Calculated properties

When Zr3Ti5Si8 (Pmm2) (at 2 GPa) is calculated with LDA, the density of states within about 0.4 eV of the Fermi level is 0.590 states/eV per atom. When orthorhombic Ag3Au3Bi2 (Pmm2, #25) (cell parameters taken from Au3Ag3Sn2) is calculated with GGA-PBE, the density of states within about 0.2 eV of the Fermi level is 0.335 states/eV per atom. When a two-dimensional crystal of MoSSe (isotropic in-plane strain of -1%) is calculated with PET-OMAD-S (machine-learned potential), the lowest optical phonon at the zone centre (negative if imaginary) is 202.7 cm⁻¹. When cubic gadolinium hexaboride (GdB6) (Pm-3m, #221) is calculated with LDA (remark: doubtful), the density of states within about 0.2 eV of the Fermi level is 0.314 states/eV per atom and the spin polarisation near the Fermi level is -73.57 %. We ran LDA on trigonal ordered NbS1.5Se0.5 (P3m1, #156) and found that its density of states within about 0.2 eV of the Fermi level is 0.896 states/eV per atom. We ran r2SCAN+rVV10 on orthorhombic ordered Hg0.5Cd0.5Te (Ima2, #46) (remark: doubtful: it includes the strain energy of another functional's geometry) and found that its energy of formation is -0.32 eV per atom. We ran GGA-PBEsol on SiHfO4 (Cmmm) and found that its lowest optical phonon at the zone centre (negative if imaginary) is 141.8 cm⁻¹, its mean electronic relative permittivity is 4.320 and its long-wavelength refractive index (mean over directions) is 2.078. Measurements on SiHfO4 (phase not stated) find an electronic permittivity of 3.8. We ran GGA-PBEsol on a sheet of WMoS4 (on the lattice of WMoSe4) and found that its electron affinity is 4.84 eV. We ran GGA-PBEsol on B2 rubidium chloride (under biaxial strain of -1% in the (110) plane) and found that its computed band gap is 4.97 eV. Experiment gives unstrained RbCl (Fm-3m) a band gap of 8.5 eV. We ran GGA-PBEsol on orthorhombic CoFe2 (Fmmm, #69) (remark: doubtful) and found that its density of states within about 0.2 eV of the Fermi level is 0.793 states/eV per atom. We ran r²SCAN on Na2CoSnO4 (C2/m) (+2% biaxial strain in the (001) plane) and found that its largest spin moment on one atom is 2.583 μB, its energy relative to the unstrained cell is 5.844 meV/atom and its mean in-plane stress, positive in tension is 3.993 GPa. We ran WC on monoclinic CuMnO2 (remark: not the ground state) and found that its net moment is 0.99 μB per atom. When α-aluminum trifluoride (R-3c, #167) is calculated with GGA-PBEsol, the lattice constant a is 4.978 Å, the lattice constant c is 12.53 Å, the density is 3.112 g/cm³, the mean distance to the nearest neighbour is 1.810 Å, the shortest distance from Al to its first shell of neighbours is 1.810 Å and the longest distance from Al to its first shell of neighbours is 1.810 Å. Experiment gives it a = 4.92 Å (hexagonal) and a density of 3.197 g/cm³ (293 K). We ran HSE06@PBE on orthorhombic As2Rb2Sn (Ibam, #72) (cell parameters taken from Cs2SnAs2) and found that its computed smallest direct gap is 1.347 eV. When hcp Pt (P63/mmc) (+3% biaxial strain in the (0001) plane) is calculated with GGA-PBEsol, the computed band gap is 0.00 eV. Experiment gives unstrained Pt (Fm-3m) a band gap of 0 eV (a metal, no gap). When trigonal Mo3NbS7Se (P3m1, #156) (+1% (0001) biaxial strain, out-of-plane dimension fixed) is calculated with BLYP (remark: doubtful), the density of states within about 0.4 eV of the Fermi level is 0.195 states/eV per atom. We ran HSE06@PBE on monoclinic magnesium metagermanate (MgGeO3) (C2/m, #12) and found that its computed smallest direct gap is 4.489 eV. In the lab, MgGeO3 (Pbca) shows an optical gap of 5.68 eV (polycrystal, 295 K, diffuse reflectance). When Sr2ZrTiO6 (I4/m) is calculated with HSE03, the computed smallest direct gap is 4.012 eV. We ran GFN1-xTB (tight binding) on monoclinic GeSn5 (Cm, #8) (under biaxial strain of +1.2% in the (010) plane) and found that its energy relative to the unstrained cell is 2.007 meV/atom and its mean in-plane stress, positive in tension is 0.757 GPa. When orthorhombic ordered AlP0.2As0.4Sb0.4 (Imm2, #44) is calculated with SevenNet-l3i5 (machine-learned potential), the elastic Debye temperature is 306.4 K. When tetragonal N5TiW4 (I4/m, #87) (3 GPa) is calculated with GGA-PBEsol, the density of states within about 0.2 eV of the Fermi level is 0.477 states/eV per atom. When rhombohedral copper cobaltite (CuCo2O4) (R3m, #160) (+3% uniaxial deformation along [0001]) is calculated with revPBE, the computed band gap is 0.00 eV. When unstrained CuCo2O4 (spinel, Fd-3m) is measured, the optical gap is 1.38 eV (powder, direct transition, 32 nm crystallites, diffuse reflectance). We ran r²SCAN on orthorhombic RhRu2 (Cmcm, #63) (-2.4% uniaxial deformation along [100]) and found that its density of states within about 0.2 eV of the Fermi level is 0.834 states/eV per atom, its energy relative to the unstrained cell is 12.79 meV/atom and its uniaxial stress, positive in tension is -12.69 GPa. We ran GGA-PBEsol on cubic TaV2W (Fm-3m, #225) and found that its elastic constant C44 is 47.29 GPa, its Poisson's ratio (Hill average) is 0.381, its longitudinal speed of sound in a polycrystal is 4.868 km/s, its transverse speed of sound in a polycrystal is 2.136 km/s and its elastic Debye temperature is 293.3 K. We ran GGA-PBE on orthorhombic ordered VTa0.5Nb0.5O4 (Immm, #71) and found that its density of states within about 0.4 eV of the Fermi level is 0.512 states/eV per atom, its spin polarisation near the Fermi level is 87.72 % and its largest spin moment on one atom is 1.678 μB. When monoclinic ordered Mg0.4Cd0.6Se0.2Te0.8 (Cm, #8) (+3% uniaxial deformation along [010]) is calculated with GGA-PBE, the longest distance from Cd to its first shell of neighbours is 2.876 Å and the mean transverse strain is -1.032 %. We ran GGA-PBE on orthorhombic GePtRuSi (Pmc2_1, #26) and found that its energy of formation is -0.51 eV per atom. We ran PET-OMat-S (machine-learned potential) on antiperovskite Cr3GaN (under biaxial strain of -1% in the (001) plane) and found that its energy relative to the unstrained cell is 3.018 meV/atom and its mean in-plane stress, positive in tension is -4.373 GPa. When tetragonal AlCoRuSn (P4mm, #99) (under biaxial strain of +1% in the (001) plane) is calculated with GGA-PBEsol, the density of states within about 0.2 eV of the Fermi level is 0.404 states/eV per atom, the spin polarisation near the Fermi level is -9.34 %, the largest spin moment on one atom is 0.395 μB, the energy relative to the unstrained cell is 2.857 meV/atom and the mean in-plane stress, positive in tension is 3.318 GPa. When monoclinic AuMnSi (Cm, #8) is calculated with GGA-PBE, the computed gap between filled and empty bands at the mesh's k-points, which can be wider than the band gap (0 if under 0.1 eV) is 0.00 eV. We ran GGA-PBEsol on hexagonal Co6MoTi (P-6m2, #187) (under biaxial strain of -2.4% in the (0001) plane) and found that its volume is 10.6 Å³ per atom. We ran SevenNet-0 (machine-learned potential) on LaBiAl2O6 (I-42m) (-1.5% uniaxial strain along [001]) and found that its energy relative to the unstrained cell is 1.611 meV/atom and its uniaxial stress, positive in tension is -3.148 GPa.